formula, symmetry, functional, volume per atom [Å³/atom], observed
TaNb8, Immm, GFN1-xTB (tight binding), 19, -
CsRbBr2F2, "Cmcm, orthorhombic", r²SCAN+D4, 29, -
La2PdIn2, "C2/m, monoclinic", PBEsol, 28, -
Pd, "Fm-3m, cubic", PBEsol, 15, volume 14.71 Å³/atom (diffraction)